Crystal, Symmetry, Theory, Result, experiment
EuAl2Si2, P-3m1, r²SCAN, magnetic moment 1.38 μB per atom, "saturation moment per atom 1.4 μB (single crystal, in a saturating field, 2 K, SQUID magnetisation)"
Nb₈W, No. 139, r²SCAN, width of the hyperbolic frequency range 0.00 eV; mean imaginary part of the interband dielectric function from 800 to 2500 nm 18, -
SrCePd₂Sb₂, No. 164, r2SCAN+rVV10, saturation magnetization 0.061 T; DOS spin polarization at E_F 58 %, -
BiInTaO₆, No. 102, r²SCAN, 5p orbital population per In atom (occupied states) 0.7; occupied In 5p band centre relative to E_F -4.36 eV; 5d orbital population per Ta atom (occupied states) 2.3; occupied Ta 5d band centre relative to E_F -4.47 eV; 2p orbital population per O atom (occupied states) 4.9; occupied O 2p band centre relative to E_F -3.23 eV, -